Computed values

We ran r2SCAN on antiperovskite Sc3CSn and found that its volume is 18.6 Å³ per atom.
When silicon carbide (SiC) [I212121] (at p = 20 GPa) is calculated with vdW-DF2, the volume is 10.5 Å³ per atom. In experiments on SiC (R3m) at ambient pressure, the volume is 10.35 Å³/atom (diffraction).
We ran r2SCAN on Cd5MgS2Te4 [P3m1] (at p = 3 GPa) and found that its volume is 29.6 Å³ per atom.
We ran PET-OMat-S (machine-learned potential) on InGaAlAs3 [P3m1] and found that its volume is 25.6 Å³ per atom.
We ran SCAN on AlGa2P2Sb [I-4m2] (at p = 3 GPa) and found that its volume is 22.0 Å³ per atom.
We ran HSE06 on V3NbTa [Cm] (at p = 6 GPa) and found that its volume is 14.7 Å³ per atom.
We ran r2SCAN on Rh2La2Sb [Immm] and found that its volume is 23.3 Å³ per atom.
When AlB3Sb2As2 [Cm] is calculated with r2SCAN, the volume is 18.2 Å³ per atom.
We ran r2SCAN-L on Y2Ba3S6 [I4/mmm] and found that its volume is 30.1 Å³ per atom.
We ran WC on B3 magnesium selenide and found that its volume is 26.7 Å³ per atom.
When Al3Pt4La [R-3m] (+1.5% (11-20) biaxial strain) is calculated with PET-OMat-S (machine-learned potential), the volume is 18.3 Å³ per atom.
We ran PBEsol on SnGeSeTe [R3m] (+3% (0001) biaxial strain) and found that its volume is 27.1 Å³ per atom.
We ran HSE06 on CsK3AuCl3 [Pm-3m] and found that its volume is 37.6 Å³ per atom.
When InAl2B2As5 [Cm] is calculated with r2SCAN, the volume is 19.8 Å³ per atom.
We ran EAM (force field) on CuAlTi2 [P4/mmm] (remark: doubtful: it relaxed to a cell whose proportions differ from the given one's by over 8%) and found that its volume is 16.1 Å³ per atom.
When SrNi2Si [R-3m] is calculated with HSE12, the volume is 18.1 Å³ per atom.
When Sn3Si2Ge [Imm2] (-0.5% (001) biaxial strain) is calculated with PBEsol, the volume is 27.1 Å³ per atom.
We ran r2SCAN on Ga2In3AlAs2P4 [C2] and found that its volume is 23.7 Å³ per atom.
When AlIn4PAs4 [I-4m2] is calculated with r2SCAN, the volume is 26.7 Å³ per atom.
When CuLa2LiO2Se2 [P-4m2] is calculated with rMS-RPBEl, the volume is 18.7 Å³ per atom.
We ran r2SCAN+D3(BJ) on PtTiSSe3 [Pm] (+0.75% (100) biaxial strain) and found that its volume is 21.1 Å³ per atom.
When Mg3BN3 [P4/mmm] is calculated with OFR2, the volume is 10.6 Å³ per atom. When Mg3BN3 (P63/mmc) is measured, the volume is 12.46 Å³/atom (diffraction).
When Zn5RhCa [P4/mmm] is calculated with r2SCAN, the volume is 18.1 Å³ per atom.
We ran PBEsol on HfNbSi2C4 [P3m1] (-0.75% biaxial strain in the (0001) plane) and found that its volume is 12.4 Å³ per atom.
When Pb2Si [Imma] is calculated with PBEsol, the volume is 31.9 Å³ per atom.
We ran PBEsol on SnRb2BrI3 [Immm] and found that its volume is 45.5 Å³ per atom.
When ZnCs2H4 [I4/mmm] is calculated with TPSS, the volume is 18.7 Å³ per atom.
When Ga3InNP2As [Pmm2] (-1.5% (001) biaxial strain) is calculated with r2SCAN, the volume is 19.2 Å³ per atom.
When ZrMoPt4 [Pmmm] is calculated with r2SCAN, the volume is 16.0 Å³ per atom.
We ran PBEsol on Cd2OTe [Pnma] and found that its volume is 22.2 Å³ per atom.
When PdTi4 [I4/mmm] is calculated with OFR2, the volume is 16.2 Å³ per atom.
When YInSc2N4 [R-3m] is calculated with PET-OMAD-S (machine-learned potential), the volume is 12.3 Å³ per atom.